Simulation summary

Task: estimate the r²SCAN result for TiWSbAs3 (C2/m).
Answer: average volume per atom 18.7 Å³ per atom

Task: estimate the r2SCANh result for Ti4Sn11MoO32 (Fmmm).
Answer: average volume per atom 11.5 Å³ per atom

Q: What does r²SCAN give for K3PO4 (Pnma)?
A: The average volume per atom is 16.0 Å³ per atom.

Task: estimate the r²SCAN result for NaLiCdGeO4 (Pc).
Answer: average volume per atom 13.0 Å³ per atom

Q: What does r²SCAN give for W27C26O (P-6m2) (no spin)?
A: The average volume per atom is 10.4 Å³ per atom.

Q: What does GGA-PBEsol give for NaTi3Ru3AlTe (I-4m2)?
A: The average volume per atom is 17.4 Å³ per atom.

Task: estimate the r²SCAN result for L12 LuAl3 (Pm-3m).
Answer: average volume per atom 18.0 Å³ per atom

Task: estimate the r²SCAN result for GeO2 (I4/m).
Answer: average volume per atom 10.2 Å³ per atom
Measurements on GeO2 (P42/mnm) find a volume of 9.22 Å³/atom (diffraction).

Q: What does HSE06+D3 give for HgCdZn(SH)S2Cl (P-1)?
A: The average volume per atom is 21.7 Å³ per atom.

Q: What does r²SCAN give for Sr6Ce2O9 (C2/m)?
A: The average volume per atom is 17.0 Å³ per atom.

Task: estimate the r2SCAN+U result for CsFeSi2O6 (P1).
Answer: average volume per atom 16.6 Å³ per atom

Task: estimate the HSE result for ZrGe7O16 (C2).
Answer: average volume per atom 17.1 Å³ per atom

Task: estimate the GGA-PBEsol result for Y7Zr8N16 (R-3m).
Answer: average volume per atom 12.9 Å³ per atom

Task: estimate the HSE result for Al2Te3 (Cmc21).
Answer: average volume per atom 32.8 Å³ per atom

Task: estimate the r2SCAN+rVV10 result for ScVO4 (C2/m).
Answer: average volume per atom 12.5 Å³ per atom
Measurements on ScVO4 (I41/amd) find a volume of 11.79 Å³/atom (296 K, diffraction).

Task: estimate the r2SCAN+rVV10 result for RbMgAs (P4/nmm).
Answer: average volume per atom 28.1 Å³ per atom

Q: What does r²SCAN give for Al3Si7C8N2 (P-4m2)?
A: The average volume per atom is 10.5 Å³ per atom.

Q: What does r²SCAN give for LaHf2N3 (P63mc)?
A: The average volume per atom is 13.3 Å³ per atom.

Q: What does r2SCAN+D4 give for Pt3Ag2B (Cmcm)?
A: The average volume per atom is 14.4 Å³ per atom.

Q: What does r²SCAN give for PbY6Ge2S14 (P3)?
A: The average volume per atom is 21.9 Å³ per atom.

Task: estimate the r²SCAN result for NiCoTe4 (P2/m).
Answer: average volume per atom 22.7 Å³ per atom

Task: estimate the r²SCAN result for SmRu2Si2 (I4/mmm).
Answer: average volume per atom 16.9 Å³ per atom

Task: estimate the r²SCAN result for Mg2CdS3 (C2/m).
Answer: average volume per atom 18.5 Å³ per atom

Q: What does r²SCAN give for Al3RhS6 (R3)?
A: The average volume per atom is 17.1 Å³ per atom.

Task: estimate the r²SCAN result for orthorhombic MgSiN2.
Answer: average volume per atom 10.6 Å³ per atom

Q: What does r²SCAN give for In6Zr9N13 (P-3m1)?
A: The average volume per atom is 15.3 Å³ per atom.

Task: estimate the r²SCAN result for RuSi2 (C2/m).
Answer: average volume per atom 13.9 Å³ per atom

Task: estimate the r²SCAN result for HfTaCuGe3Se (P4/nmm).
Answer: average volume per atom 16.7 Å³ per atom

Task: estimate the r²SCAN result for AgOsO3 (R-3c).
Answer: average volume per atom 11.3 Å³ per atom

Task: estimate the r²SCAN result for Ta3Pd (P4/nmm).
Answer: average volume per atom 17.2 Å³ per atom

Task: estimate the r²SCAN result for Pd3Se2 (R32).
Answer: average volume per atom 19.0 Å³ per atom

Task: estimate the r²SCAN result for LiHoSn2Te4 (Cmmm).
Answer: average volume per atom 30.9 Å³ per atom